Calculated properties

## BeMg2Zn2Te5 (R3m), +2.4% uniaxial strain along [1-100], other dimensions held
PBEsol results
remark: without LO-TO splitting
highest optical phonon frequency at Γ: 464 1/cm

## Zn3PbTeSSe2 (Cm)
r2SCAN results
static dielectric constant: 13.1

## InRu3SiGe (I4/mmm)
PET-OMat-S (machine-learned potential) results
minimum optical phonon frequency ω_min at the Γ point (imaginary modes negative): -41.63 1/cm

## ZnMgNaRbAs2 (Pmm2)
rev-vdW-DF2 results
remark: doubtful: it includes the strain energy of another functional's geometry
energy of mixing ΔE_mix (reference states: RbNaMg2As2 and RbNaZn2As2, both in space group P4mm): -4.569 meV per atom

## Mo3AsP2 (P-6m2)
HSE06 results
minimum optical phonon frequency ω_min at the Γ point (imaginary modes negative): 148.4 1/cm

## WVP2 (Imm2)
PBEsol results
remark: without LO-TO splitting
highest optical phonon frequency at Γ: 432 1/cm

## Ni3Sb (Pm-3m)
PBEsol+SOC results
near-Fermi-level density of states (DOS, window half-width ≈ 0.4 eV): 0.782 states/eV per atom

## NiCoZr2 (P2_1/m), 12 GPa
PET-OMAD-S (machine-learned potential) results
minimum optical phonon frequency ω_min at the Γ point (imaginary modes negative): 112.6 1/cm

## PbPd5 (R32)
r2SCAN results
remark: without LO-TO splitting
highest optical phonon frequency at Γ: 186 1/cm

## Ni2B (I4/mcm), under biaxial strain of -1% in the (001) plane
PET-MAD-S 1.6 (machine-learned potential) results
V/N: 8.5 Å3/atom
observed: unstrained Ni2B (I4/mcm): volume = 8.82 Å³/atom (diffraction)

## ZnNiPdCa2 (Imm2)
PBEsol results
V/N: 19.6 Å3/atom

## rock-salt TiC (Fm-3m), +1.5% uniaxial strain along [001], other dimensions held
GFN1-xTB (tight binding) results
strain energy per atom: 3.095 meV per atom
uniaxial stress σ (positive in tension): 6.387 GPa

## Cd2SiTe4 (I-42m), keeping the Mg2SiTe4 lattice
r2SCAN results
average distance from each atom to its closest neighbor: 2.613 Å
mean distance between the cadmium site and the 4 closest atoms: 2.842 Å

## ZnHgMg2Te4 (Pmm2), under biaxial strain of +0.8% in the (100) plane
PBE0 results
theoretical min. direct gap: 2.369 eV

## Zn4In3HgAl4 (I4mm)
optPBE-vdW results
energy of mixing ΔE_mix (reference states: ZnInAl and ZnHgAl, both in space group P4/nmm): 0.832 meV per atom

## AlSc6N7 (Immm)
r²SCAN+rVV10 results
E_form: -2.11 eV/atom